Simulation summary

Crystal; Symmetry; Case; Functional; Remark; Volume [Å³ per atom]; experiment
Au3Bi; Pmmn; -; r²SCAN; -; 21; -
TiNbGaC; Pm; -; PET-MAD-S 1.6 (machine-learned potential); -; 14; -
Mg4Ta2Pd3Pt3; P4/mmm, no. 123; -; PET-OMat-S (machine-learned potential); -; 16; -
TiCrN; P4/nmm, no. 129; -; rVV10; -; 11; -
VAu; P4/mmm; -3% uniaxial strain along [001]; PBEsol; -; 15; -
HfZr2TiN4; Pmm2, no. 25; -; PBEsol; -; 11; -
anti-ThCr2Si2-type Gd2BiO2; -; -2% (001) biaxial strain; CHGNet 0.3.0 (machine-learned potential); -; 21; -
Rb2InAuH6; I4/mmm, no. 139; -; r²SCAN; -; 15; -
Al4CO4; Cmc2_1, no. 36; -; SCAN; -; 12; volume = 12.46 Å³/atom (diffraction)
Cr4AgZnSe8; F-43m, no. 216; -; PBEsol; -; 20; -
Co2Cu3Ni3; Pm; -; EAM (force field); -; 11; -
MgBi; P6_3/mmc, no. 194; -; r²SCAN; -; 28; -
In3NAs2; Imm2; -; LDA; -; 23; -
Re3Si; Pm-3n; -; WC; -; 14; -
chalcopyrite CdGeP2; I-42d, no. 122; ordered I-42d structure; PBEsol; -; 22; CdGeP2 (I-42d): volume = 22.15 Å³/atom (diffraction)
Nb2MoNi; P4/mmm, no. 123; -; r²SCAN; -; 16; -
C11H8BrN3O; P-1, no. 2; at 2 GPa; r2SCAN+D3(BJ); -; 9; C11H8BrN3O (P-1) at ambient pressure: volume = 10.93 Å³/atom (173 K, diffraction)
La2NiCuGe2; P-6m2, no. 187; -; PET-OMat-S (machine-learned potential); -; 22; -
HfNbPtS6; P3m1, no. 156; -; LDA; -; 19; -
SrIn3; Pm-3m, no. 221; -; r²SCAN; -; 28; -
PbZn4S3Se2; R3m, no. 160; -; HSE06; -; 24; -
Ir7Ni2; P-31m, no. 162; -; PBEsol; -; 13; -
Cu2CdGeS2Te2; Ama2; +2.4% biaxial strain in the (100) plane; MACE-MPA-0 (machine-learned potential); -; 25; -
Ir4Mg3Si; I4/mmm, no. 139; -; r²SCAN; -; 14; -
Cs2TeO2F4; I4/mmm; at 1 GPa; PBEsol; doubtful: two programs disagree under PBEsol; 20; -
Hf2FeIr2CoGa2; P-4m2, no. 115; -; LDA; -; 14; -
Sc5InTe4; I4/m; at 0.5 GPa; BEEF-vdW; -; 26; -
Ti2SiGeO8; Pmma, no. 51; -; HSE06; -; 9; -
TiAu2; I4/mmm, no. 139; -1.5% (110) biaxial strain; PBEsol; -; 16; unstrained TiAu2 (I4/mmm): volume = 16.74 Å³/atom (diffraction)
Ti5Cu6Al; Immm, no. 71; +1.6% (010) biaxial strain; CHGNet 0.3.0 (machine-learned potential); -; 14; -
gray As; -; ε_[11-20] = +3%, uniaxial; rVV10; -; 24; unstrained As (R-3m): volume = 21.33 Å³/atom (78 K, diffraction)
BiTe; Fm-3m, no. 225; -; N12-SX; -; 33; volume = 33.85 Å³/atom (diffraction)